Q: What does QSGW give for ScAsO$_4$ in Cmmm, #65?
A: The computed band-gap energy is 4.07 eV.

Q: What does DD-RSH-CAM give for Lu1 Nb1 O1 S3 in C2?
A: The computed band-gap energy is 1.71 eV.

Task: estimate the PBEsol result for CaIn$_2$O$_4$ in Fd$\bar{3}$m, #227 (in the CaY$_2$O$_4$ lattice).
Answer: computed band-gap energy 1.67 eV
Experimentally, unstrained CaIn2O4 (orthorhombic, Pnma) has a band gap of 3.88 eV (powder, diffuse reflectance).

Task: estimate the r2SCAN result for CdZn$_2$SeTe$_2$ in I$\bar{4}$m2, #119.
Answer: computed band-gap energy 1.30 eV

Task: estimate the PBEsol result for Na$_2$Sn$_2$O$_5$ in C2/m, #12.
Answer: computed band-gap energy 1.21 eV

Task: estimate the TPSS result for TiVGe in P4/nmm, #129.
Answer: computed band-gap energy 0.00 eV

Q: What does LDA give for Ir$_3$PtGe$_4$ in P4/mmm, #123?
A: The computed band-gap energy is 0.00 eV.

Q: What does HSE06 give for Al$_2$CS in I$\bar{4}$2d, #122?
A: The computed band-gap energy is 2.54 eV.

Task: estimate the r2SCAN result for Cs2NaAlH6 in Fm-3m.
Answer: computed band-gap energy 2.74 eV

Task: estimate the PBEsol result for VNbMo$_4$ in P$\bar{3}$m1, #164.
Answer: computed band-gap energy 0.00 eV

Task: estimate the DD-r2SCANH result for Cs$_2$Na$_2$ZrS$_3$Se in P1, #1 (in the Cs$_2$Ag$_2$ZrS$_3$Se lattice).
Answer: computed band-gap energy 4.53 eV

Task: estimate the PBEsol result for SrScCuTe$_3$ in P2$_1$/m, #11 (remark: doubtful: the gap is so narrow that the bands may be crossed or inverted).
Answer: computed band-gap energy 0.09 eV

Q: What does HSE06 give for Cu6MgAl in Fm-3m?
A: The computed band-gap energy is 0.00 eV.

Task: estimate the HSE06 result for ScNbO$_4$ in C2/m, #12.
Answer: computed band-gap energy 4.82 eV
In the lab, ScNbO4 (monoclinic wolframite-type, P2/c) shows a band gap of 4.8 eV (powder, UV-vis diffuse reflectance).

Q: What does LDA give for InAl$_4$Sb$_5$ in I$\bar{4}$m2, #119 ((001) in-plane biaxial strain of -0.8%)?
A: The computed band-gap energy is 1.02 eV.

Q: What does HISS give for chalcopyrite CuGaSe$_2$ ((100) in-plane biaxial strain of -0.5%)?
A: The computed band-gap energy is 1.98 eV.
Experiment gives unstrained CuGaSe2 (I-42d) a band gap of 1.7 eV (experimental value quoted from Samanta).